Simulation summary

ordered In$_{0.375}$Ga$_{0.375}$Al$_{0.25}$As (Cm) by HSEsol -> calculated max. energy gap near E$_{F}$ 0.678 eV, calculated gap between the highest occupied and lowest unoccupied levels 0.678 eV
IrCsS₂ (No. 194), chlorine on the sulfur site (Cl_S), site fraction 1/16 by TASK -> calculated max. energy gap near E$_{F}$ 1.419 eV, calculated gap between the highest occupied and lowest unoccupied levels 0.000 eV
Mg3CdZn2S6 (R3m), neutral Zn vacancy (site 2 of 2), 48-atom cell by PBEsol -> calculated max. energy gap near E$_{F}$ 1.930 eV, calculated gap between the highest occupied and lowest unoccupied levels 0.000 eV
VMgO$_{2}$ (I4$_{1}$/amd) by PBEsol+U -> calculated max. energy gap near E$_{F}$ 1.792 eV, calculated gap between the highest occupied and lowest unoccupied levels 1.792 eV
Li9NS3 (Pm-3m) by PBEsol -> calculated max. energy gap near E$_{F}$ 2.365 eV, calculated gap between the highest occupied and lowest unoccupied levels 2.365 eV
Al$_{7}$P$_{3}$As$_{4}$ (R3m) by HSE12s -> calculated max. energy gap near E$_{F}$ 2.010 eV, calculated gap between the highest occupied and lowest unoccupied levels 2.010 eV
Zn3SSe2 (P3m1) by HISS -> calculated max. energy gap near E$_{F}$ 2.996 eV, calculated gap between the highest occupied and lowest unoccupied levels 2.996 eV
pyrite-type GeN$_{2}$, Ti$_{\mathrm{Ge}}$ center, 1 in 8 by HSE06 -> calculated max. energy gap near E$_{F}$ 2.112 eV, calculated gap between the highest occupied and lowest unoccupied levels 2.112 eV
ordered ZnS$_{0.75}$Te$_{0.25}$ (Amm2) by vdW-DF2 -> calculated max. energy gap near E$_{F}$ 0.536 eV, calculated gap between the highest occupied and lowest unoccupied levels 0.536 eV
GeO$_{2}$ (Ama2), Bi$_{\mathrm{Ge}}$ center, 1 in 12 by HSE06 -> calculated max. energy gap near E$_{F}$ 2.395 eV, calculated gap between the highest occupied and lowest unoccupied levels 1.720 eV, net spin magnetisation per cell 1 μB, highest spin moment of any atom 0.291 μB; vs experimental value: undoped GeO2 (amorphous): optical gap 5.63 eV
ordered BaZr$_{0.5}$Ti$_{0.5}$O$_{3}$ (Fm-3m), neutral Li$_{\mathrm{i}}$ center, 40-atom cell by HSE06 (remark: doubtful: the k-mesh, or the interpolation on it, may be too coarse) -> calculated max. energy gap near E$_{F}$ 3.856 eV; vs experimental value: undoped BaZr0.5Ti0.5O3 (alloy, Pm-3m): band gap 3.3 eV (diffuse reflectance)
3R-AgScO$_{2}$, S$_{\mathrm{O}}$ center, 1 in 26 by HSE06 -> calculated max. energy gap near E$_{F}$ 3.489 eV, calculated gap between the highest occupied and lowest unoccupied levels 3.489 eV; vs experimental value: undoped AgScO2 (R-3m): optical gap 3.8 eV (powder, diffuse reflectance)